Computed values

| Crystal | Symmetry | Case | measured | Theory | Result |
|---|---|---|---|---|---|
| PbMg2O4 | P4122 | - | - | hybrid DFT (HSE06) | calculated E_gap 2.93 eV |
| trigonal Cu19Li8Na2 | P-3m1 | - | - | r2SCAN+rVV10 | heat of formation 0.05 eV per atom |
| MnNi3 | P63/mmc | - | MnNi3 (Pm-3m): volume = 11.60 Å³/atom (diffraction) | DFT (r2SCAN) | average volume per atom 11.2 Å³ per atom |
| cubic MgPdSn | F-43m | (110) facet | - | DFT (r2SCAN) | surface energy σ 0.98 J/m² |
| trigonal F3K2O3Tc | P3m1 | - | - | derived from HSE06, and from the study of self-trapping (r2SCAN+rVV10, with the carrier's self-interaction removed) | calculated band-gap energy reduced by the depth of the small hole polaron level 1.69 eV |
| orthorhombic GdS3Sc | Pnma | - | - | DFT (r2SCAN) | net magnetic moment μ 0.00 μB per atom |
| rhombohedral Au7Bi4CoSb12 | R-3 | - | - | DFT (r2SCAN) | bulk modulus 79 GPa |
| hexagonal GeNi2 | P-62m | - | - | DFT-PBEsol | shear elastic modulus 65 GPa; Young modulus 176 GPa |
| monoclinic Al5LiSb4Te2 | C2 | (012) facet | - | r2SCAN+rVV10 | surface energy σ 0.66 J/m² |
| zeta-Fe2N-type CW2 | - | neutral vacant carbon site | - | DFT (r2SCAN) | vacancy-induced change in total magnetic moment 0.00 μ_B |
| BeZr6Cl12 | R-3 | neutral Cl vacancy, Cl-rich | - | r2SCAN+rVV10 | E_f 4.70 eV |
| tetragonal GaGeSbTeTi2 | P-4m2 | - | - | DFT (r2SCAN) | net magnetic moment μ 0.00 μB per atom |
| rhombohedral As3Ba6O16Sb | R3m | - | - | DFT (r2SCAN) | average volume per atom 16.2 Å³ per atom |
| MgSb2 | Immm | - | - | r2SCAN+rVV10 | shear elastic modulus 27 GPa; Young modulus 71 GPa |
| low quartz (O2Si) | - | copper interstitial | - | the study of a defect (r2SCAN, against HSE06's band edges) | defect formation energy at mid-gap under the most favorable growth conditions 2.28 eV; interstitial incorporation energy of copper from its elemental phase, with the Fermi level at the centre of the band gap 2.28 eV |
| monoclinic GaMg2NaTe4 | C2/m | - | - | r2SCAN+rVV10 | heat of formation -0.80 eV per atom |
| M'-type O4TaY | - | - | formation enthalpy = -2067 kJ/mol (M' monoclinic, powder, 298 K, oxide melt solution calorimetry with literature oxide enthalpies) | DFT (r2SCAN) | heat of formation -3.57 eV per atom |
| Mn2FeN3 | C2/c | - | - | DFT (r2SCAN) | highest magnetic moment on any atom 3.30 μ_B; μ0M 0.00 T; magnetic energy difference ΔE = E_other − EFM (lowest-energy other order) -259 meV per magnetic atom |
| Na3Mg2NbO6 | P6322 | - | - | G₀W₀@r2SCAN (with r2SCAN's spin-orbit coupling added) | calculated spin-orbit-corrected G0W0 minimum direct gap 6.35 eV; calculated ΔEg (direct minus fundamental, SOC-corrected G0W0) 0.00 eV |
| La2MgSiO6 | R-3 | (10-14) surface | - | DFT (r2SCAN) | surface energy σ 1.29 J/m² |
| HgSO3F2 | P21/c | (100) surface | - | HSE06, as a correction to r2SCAN+rVV10 | ionization energy of the lowest-energy surface (HSE06) 9.33 eV; HSE06 electron affinity 5.91 eV |
| monoclinic Fe5N6Si | C2 | - | - | DFT (r2SCAN) | ρ 5.06 g/cc; energy relative to competing phases 27 meV per atom; cohesive energy Ec 5.07 eV per atom; DOS(EF) 0.07 per eV per atom |
| ErZn2 | Imma | - | - | DFT (r2SCAN) | shear elastic modulus 49 GPa; Young modulus 121 GPa |
| monoclinic Cs11La13N2S20Se3 | Pm | - | - | DFT (r2SCAN) | ρ 4.45 g/cc; energy relative to competing phases 35 meV per atom; cohesive energy Ec 4.84 eV per atom |
| orthorhombic Mg2Pt23Ti3 | Pmmm | - | - | DFT (r2SCAN) | average volume per atom 15.1 Å³ per atom |
| tetragonal KO6Y6 | I4/mmm | - | - | r2SCAN+rVV10 | heat of formation -2.92 eV per atom |
| trigonal AuCsIn2S4 | P-3m1 | - | - | r2SCAN+rVV10 | ρ 5.71 g/cc; energy relative to competing phases 61 meV per atom; cohesive energy Ec 3.59 eV per atom |
| orthorhombic BeCdS2 | Pna21 | (010) facet | - | DFT (r2SCAN) | IP 6.52 eV |
| orthorhombic Cu2Hf3Sn | Cmcm | without spin polarization | - | DFT (r2SCAN) | ρ 11.31 g/cc; cohesive energy Ec 5.16 eV per atom; DOS(EF) 0.533 per eV per atom |
| orthorhombic O3SbSc | Pnma | - | - | HSE06+D3 | calculated E_gap 2.89 eV |
| orthorhombic Ga2Ir3Sc | Cmmm | (131) facet | - | DFT (r2SCAN) | work function 4.74 eV |
| orthorhombic NaNbO3 | P212121 | - | NaNbO3 (Pbcm): volume = 11.89 Å³/atom (diffraction) | HSE06+D3 | average volume per atom 11.4 Å³ per atom |